Computed values

RPBE run on inverse Heusler Fe2CoGa finished: a = 5.795 angstrom
rev-vdW-DF2 run on L12 PdAu3 (Pm-3m) finished: a = 4.070 angstrom
vdW-DF-cx run on B1 silver bromide finished: a = 5.708 angstrom; vs lab value: a = 5.77 Å (fcc)
rev-vdW-DF2 run on Cs2CdSn3Se8 (P212121) finished: a = 7.980 angstrom, unit-cell edge length b = 12.633 angstrom, lattice parameter c = 18.593 angstrom; vs lab value: a = 7.934, b = 12.734, c = 18.539 Å (293 K, diffraction, on the paper's own axes)
AM05 run on Li2MoO3(TeO3) (No. 14) finished: a = 5.362 angstrom, unit-cell edge length b = 13.178 angstrom, lattice parameter c = 8.474 angstrom, β = 124.85 deg
r2SCAN+rVV10 run on zirconium silicon sulfide (No. 129) finished: a = 3.543 angstrom, lattice parameter c = 8.112 angstrom; vs lab value: a = 3.55 Å (tetragonal)
DFT-r2SCAN run on LiMgPO4 (Pnma) finished: a = 10.118 angstrom, unit-cell edge length b = 5.891 angstrom, lattice parameter c = 4.679 angstrom; vs lab value: a = 10.147, b = 5.909, c = 4.692 Å (diffraction, on the paper's own axes)
vdW-DF2 run on monoclinic europium phosphate finished: a = 6.570 angstrom, unit-cell edge length b = 7.078 angstrom, lattice parameter c = 8.275 angstrom, β = 126.44 deg; vs lab value: b = 6.862 Å (diffraction, on the paper's own axes)
DFT-r2SCAN run on lithium metagermanate (No. 36) finished: a = 9.602 angstrom, unit-cell edge length b = 5.461 angstrom, lattice parameter c = 4.862 angstrom; vs lab value: a = 9.634, b = 5.481, c = 4.843 Å (diffraction, on the paper's own axes)
vdW-DF3-opt2 run on AlCl3 (C2/m) finished: a = 5.927 angstrom, unit-cell edge length b = 10.259 angstrom, lattice parameter c = 6.078 angstrom, β = 108.53 deg; vs lab value: a = 5.914, b = 10.234, c = 6.148 Å (diffraction structure refinement, on the paper's own axes)
DFT (LDA) run on ferrous metasilicate (No. 61) (remark: it relaxed far from the starting structure) finished: a = 5.228 angstrom, unit-cell edge length b = 18.696 angstrom, lattice parameter c = 8.629 angstrom; vs lab value: a = 5.236 Å (293 K, powder X-ray diffraction, on the paper's own axes)
optB88-vdW run on gamma-cesium lead iodide (No. 62) finished: a = 9.182 angstrom, unit-cell edge length b = 12.534 angstrom, lattice parameter c = 8.194 angstrom; vs lab value: a = 8.864, b = 12.484, c = 8.578 Å (295 K, diffraction, on the paper's own axes)
DFT-PBEsol run on palladium thiophosphate (No. 164) finished: a = 6.940 angstrom, lattice parameter c = 7.264 angstrom; vs lab value: a = 6.836, c = 7.239 Å (trigonal, single crystal)
vdW-DF-cx run on L12 ScRh3 finished: a = 3.878 angstrom; vs lab value: a = 3.909 Å (diffraction)
r2SCAN+D4 run on lithium zinc phosphate (No. 9) finished: a = 17.171 angstrom, unit-cell edge length b = 9.687 angstrom, lattice parameter c = 16.977 angstrom, β = 111.11 deg
DFT-HSE06 run on AlB2-type YB2 (P6/mmm) finished: a = 3.289 angstrom, lattice parameter c = 3.847 angstrom; vs lab value: a = 3.298, c = 3.843 Å (hexagonal)
rVV10 run on LaB4 (P4/mbm) finished: a = 7.335 angstrom, lattice parameter c = 4.204 angstrom; vs lab value: a = 7.323, c = 4.181 Å (tetragonal)
optB86b-vdW run on A15 Zr3Au (Pm-3n) finished: a = 5.478 angstrom; vs lab value: a = 5.486 Å (diffraction)
BEEF-vdW run on buetschliite (K2Ca(CO3)2) finished: a = 5.473 angstrom, lattice parameter c = 18.662 angstrom; vs lab value: a = 5.382, c = 18.156 Å (diffraction)
SCAN run on α-potassium bifluoride (No. 140) finished: a = 5.580 angstrom, lattice parameter c = 6.681 angstrom; vs lab value: a = 5.67, c = 6.81 Å (tetragonal)
r2SCAN+D4 run on orthorhombic perovskite neodymium gallate finished: a = 5.499 angstrom, unit-cell edge length b = 7.702 angstrom, lattice parameter c = 5.423 angstrom; vs lab value: a = 3.841 Å (perovskite, pseudocubic lattice parameter, on the paper's own axes)
r2SCANh run on chromium monosilicide (No. 198) finished: a = 4.639 angstrom; vs lab value: a = 4.629 Å (cubic B20, X-ray diffraction)
rVV10 run on CsCl-type zirconium cobalt finished: a = 3.211 angstrom; vs lab value: a = 3.194 Å (diffraction)
r2SCAN+D4 run on post-perovskite calcium iridate finished: a = 3.164 angstrom, unit-cell edge length b = 9.738 angstrom, lattice parameter c = 7.274 angstrom; vs lab value: a = 3.135, b = 9.877, c = 7.296 Å (100 K, diffraction, on the paper's own axes)
optB88-vdW run on molybdenum sesquisulfide (No. 11) finished: a = 6.149 angstrom, unit-cell edge length b = 3.216 angstrom, lattice parameter c = 8.688 angstrom, β = 102.53 deg
optB88-vdW run on zinc germanate (No. 148) finished: a = 14.370 angstrom, lattice parameter c = 9.611 angstrom; vs lab value: a = 14.22, c = 9.48 Å
BEEF-vdW run on roquesite (copper indium sulfide) finished: a = 5.620 angstrom, lattice parameter c = 11.319 angstrom; vs lab value: a = 5.523 Å (chalcopyrite)
HSE06+D3 run on gadolinium oxide (No. 206) finished: a = 10.707 angstrom; vs lab value: a = 10.813 Å
AM05 run on ceria (CeO2) (No. 225) finished: a = 5.404 angstrom; vs lab value: a = 5.409 Å (fluorite type)
vdW-DF2 run on 1:2 ordered perovskite barium magnesium tantalate finished: a = 5.916 angstrom, lattice parameter c = 7.267 angstrom; vs lab value: a = 5.774, c = 7.095 Å (hexagonal perovskite, ceramic, 298 K)
r2SCANh run on delafossite cuprous ferrite (No. 166) finished: a = 3.029 angstrom, lattice parameter c = 17.066 angstrom; vs lab value: a = 3.034, c = 17.169 Å (powder, X-ray diffraction)
HSEsol run on Ca2Fe2O5 (Pnma) finished: a = 5.388 angstrom, unit-cell edge length b = 14.546 angstrom, lattice parameter c = 5.539 angstrom; vs lab value: a = 5.426, c = 5.597 Å (powder, 295 K, X-ray Rietveld refinement, on the paper's own axes)